formula	space group	system	measured	method	remark	result
BaPbFeBiO₆	F4̄3m, No. 216	NM calculation	-	PBEsol	doubtful	D(E) averaged from about 0.4 eV below to about 0.4 eV above EF 0.850 states/eV per atom
Mo2VReS8	P-6m2	-	-	r2SCAN+rVV10	-	D(E) averaged from about 0.4 eV below to about 0.4 eV above EF 0.254 states/eV per atom; spin polarization P close to the Fermi level 15.06 %; maximum local spin moment 0.918 μ_B
LiC12	P6/mmm	-1.2% uniaxial strain along [1-100]	-	GFN1-xTB (tight binding)	-	D(E) averaged from about 0.4 eV below to about 0.4 eV above EF 0.109 states/eV per atom; total energy per atom referenced to zero strain 3.653 meV/atom; uniaxial tensile stress (negative in compression) -11.63 GPa
HgBa2Ca2Zn3O8	P4/mmm	+1.6% uniaxial strain along [100], other dimensions held	-	PBE	-	D(E) averaged from about 0.4 eV below to about 0.4 eV above EF 0.119 states/eV per atom
PbGe₅C₂	P3m1, No. 156	at 1.5 GPa	-	r2SCAN	-	D(E) averaged from about 0.4 eV below to about 0.4 eV above EF 0.169 states/eV per atom
CrMnNi2As2	P-62m	+1.5% biaxial strain in the (0001) plane	-	PBEsol	-	D(E) averaged from about 0.4 eV below to about 0.4 eV above EF 0.634 states/eV per atom; spin polarization P close to the Fermi level -11.78 %; maximum local spin moment 2.993 μ_B; total energy per atom referenced to zero strain 3.683 meV/atom; ⟨σ∥⟩ (tension positive) 3.168 GPa
YVZr₂	P3m1, No. 156	-	-	LDA	-	D(E) averaged from about 0.4 eV below to about 0.4 eV above EF 1.479 states/eV per atom; spin polarization P close to the Fermi level 0.78 %; maximum local spin moment 0.951 μ_B
Hf₂ZrCN₂	C2/m, No. 12	Immm ordered phase	-	PBE	-	D(E) averaged from about 0.4 eV below to about 0.4 eV above EF 0.270 states/eV per atom; E − E(C2 ordering) 1.145 meV/atom
fcc Co	-	ferromagnetic order	Co (cubic close-packed (fcc), nanocrystalline, Fm-3m): ordered moment = 1.8 μB (film, 21.6 nm, for Co, 300 K, SQUID magnetometry)	PBE	-	D(E) averaged from about 0.4 eV below to about 0.4 eV above EF 1.116 states/eV per atom; spin polarization P close to the Fermi level -62.17 %; maximum local spin moment 1.680 μ_B
NiCo₂B	Pnma, No. 62	biaxially strained by +0.75% in the (001) plane	-	optB88-vdW	-	D(E) averaged from about 0.4 eV below to about 0.4 eV above EF 1.046 states/eV per atom; spin polarization P close to the Fermi level -49.69 %; maximum local spin moment 1.080 μ_B
Sn₁₁VO₂₄	Pmm2, No. 25	using the Zr₁₁VO₂₄ cell parameters	-	PBE	doubtful	D(E) averaged from about 0.4 eV below to about 0.4 eV above EF 0.085 states/eV per atom
W₂MoReS₈	P6̄m2, No. 187	-	-	rev-vdW-DF2	-	D(E) averaged from about 0.4 eV below to about 0.4 eV above EF 0.254 states/eV per atom
Pd₈Ta₃Si	P6̄m2, No. 187	-	-	PBEsol	-	D(E) averaged from about 0.4 eV below to about 0.4 eV above EF 0.695 states/eV per atom
CoNi₄Si₁₀	R3̄m, No. 166	+1% [0001] uniaxial strain	-	LDA	-	D(E) averaged from about 0.4 eV below to about 0.4 eV above EF 0.223 states/eV per atom; total energy per atom referenced to zero strain 1.059 meV/atom; uniaxial tensile stress (negative in compression) 2.539 GPa
TiMo2ReS8	P-6m2	-	-	rev-vdW-DF2	-	D(E) averaged from about 0.4 eV below to about 0.4 eV above EF 0.307 states/eV per atom
RuCoAl₂	P4/mmm, No. 123	ordering with P4/mmm symmetry, 33% of pairs unlike	-	PBEsol	-	D(E) averaged from about 0.4 eV below to about 0.4 eV above EF 0.570 states/eV per atom
B₃N₂As	P6̄m2, No. 187	-	-	rev-vdW-DF2	-	D(E) averaged from about 0.4 eV below to about 0.4 eV above EF 0.135 states/eV per atom
Ti2PtNiSi2	Pmn21	+1.5% biaxial strain in the (010) plane	-	BLYP	-	D(E) averaged from about 0.4 eV below to about 0.4 eV above EF 0.600 states/eV per atom; total energy per atom referenced to zero strain 6.014 meV/atom; ⟨σ∥⟩ (tension positive) 4.159 GPa
ScIr₆AsP₃	P6̄, No. 174	-	-	PBE	-	D(E) averaged from about 0.4 eV below to about 0.4 eV above EF 0.426 states/eV per atom
Fe	I4/mmm	-1% biaxial strain in the (001) plane	unstrained Fe (γ (fcc), Fm-3m): ordered moment = 0.7 μB (for Fe, approximate, metastable γ-Fe at low temperature)	PBEsol	-	D(E) averaged from about 0.4 eV below to about 0.4 eV above EF 1.270 states/eV per atom; maximum local spin moment 1.273 μ_B; total energy per atom referenced to zero strain 3.651 meV/atom; ⟨σ∥⟩ (tension positive) -5.706 GPa
Hf3Zr3WN7	I4mm	-	-	PBE	-	D(E) averaged from about 0.4 eV below to about 0.4 eV above EF 0.371 states/eV per atom
Cs₂Ag₈Te₃Se₃	Pmm2, No. 25	-	-	r2SCAN	-	D(E) averaged from about 0.4 eV below to about 0.4 eV above EF 0.371 states/eV per atom
NiGe₂	Cmce, No. 64	-	-	PBEsol	-	D(E) averaged from about 0.4 eV below to about 0.4 eV above EF 0.368 states/eV per atom
GdFeO3-type LaVO₃	-	AFM stacking of FM (001) layers	LaVO3 (distorted perovskite, Pnma): ordered moment = 1.3 μB (for V, neutron scattering)	PBE	-	D(E) averaged from about 0.4 eV below to about 0.4 eV above EF 0.469 states/eV per atom; maximum local spin moment 1.590 μ_B; energy relative to the ferromagnetically initialized configuration -23.79 meV per V atom